{"compound": "SnF4 (tin(IV) fluoride)", "space_group": "I4/mmm", "lab value": "volume = 13.01 Å³/atom (diffraction)", "method": "r2SCAN", "V/N [Å3/atom]": 13}
{"compound": "C15 yttrium dialuminide", "method": "PET-OMat (a learned potential that was trained on PBE), at its own relaxed structure and not DFT's", "V/N [Å3/atom]": 20}
{"compound": "CsSnI3 (cesium tin iodide)", "space_group": "Pnma", "lab value": "volume = 43.59 Å³/atom (300 K, diffraction)", "method": "HSE06", "remark": "it relaxed far from the starting structure", "V/N [Å3/atom]": 48}
{"compound": "CoNb2O6 (cobalt niobate)", "space_group": "Pbcn", "lab value": "volume = 11.32 Å³/atom (diffraction)", "method": "r2SCANh", "V/N [Å3/atom]": 11}
{"compound": "Pr3Ga3Ge2O10S3", "space_group": "P-62c", "method": "revPBE", "V/N [Å3/atom]": 16}
{"compound": "rock-salt rubidium iodide", "lab value": "volume = 49.47 Å³/atom (diffraction)", "method": "PBE+D3", "V/N [Å3/atom]": 49}
{"compound": "A15 V3Sn", "space_group": "Pm-3n", "lab value": "volume = 14.99 Å³/atom (diffraction)", "method": "r2SCAN+D3", "V/N [Å3/atom]": 15}
{"compound": "PrPt", "space_group": "Pnma", "method": "HSE06", "V/N [Å3/atom]": 25}
{"compound": "Sm2Mn3Sb4S12", "space_group": "C2/m", "lab value": "volume = 22.05 Å³/atom (293 K, diffraction)", "method": "r2SCAN0", "V/N [Å3/atom]": 22}
{"compound": "lawsonite (CaAl2Si2O7(OH)2·H2O)", "space_group": "Cmcm", "lab value": "volume = 8.89 Å³/atom (296 K, diffraction)", "method": "r2SCAN", "V/N [Å3/atom]": 9}
{"compound": "1T-nickel ditelluride", "lab value": "volume = 22.94 Å³/atom (diffraction)", "method": "r2SCAN+D4", "V/N [Å3/atom]": 23}
{"compound": "L21 Co2FeGe", "method": "MACE-MPA-0 (a learned potential that was trained on PBE), at its own relaxed structure and not DFT's", "V/N [Å3/atom]": 12}
{"compound": "NH4Cl (ammonium chloride)", "space_group": "P-43m", "method": "LDA", "V/N [Å3/atom]": 8}
{"compound": "NaAsSe2", "space_group": "Pbca", "lab value": "volume = 26.13 Å³/atom (diffraction)", "method": "B3LYP", "V/N [Å3/atom]": 29}
{"compound": "rock-salt europium telluride", "space_group": "Fm-3m", "lab value": "volume = 35.68 Å³/atom (diffraction)", "method": "r2SCANh", "V/N [Å3/atom]": 36}
{"compound": "LuAu2", "space_group": "I4/mmm", "method": "r2SCAN", "V/N [Å3/atom]": 20}
{"compound": "β-germanium nitride", "space_group": "P63/m", "method": "PBE+D3", "V/N [Å3/atom]": 13}
{"compound": "rhombohedral titanium trifluoride", "lab value": "volume = 14.53 Å³/atom (diffraction)", "method": "revPBE", "V/N [Å3/atom]": 16}
{"compound": "NaTl-type lithium aluminide", "method": "PBEsol", "V/N [Å3/atom]": 16}
{"compound": "schreibersite (triiron phosphide)", "method": "revTPSS", "V/N [Å3/atom]": 11}
{"compound": "LaPt", "space_group": "Cmcm", "method": "BLYP", "V/N [Å3/atom]": 27}
{"compound": "CsLu7S11", "space_group": "Cmce", "lab value": "volume = 25.13 Å³/atom (293 K, diffraction)", "method": "vdW-DF-cx", "V/N [Å3/atom]": 25}
{"compound": "rock-salt hafnium carbide", "space_group": "Fm-3m", "method": "AM05", "V/N [Å3/atom]": 12}
{"compound": "grossite calcium dialuminate", "lab value": "volume = 12.43 Å³/atom (diffraction)", "method": "r2SCAN", "V/N [Å3/atom]": 12}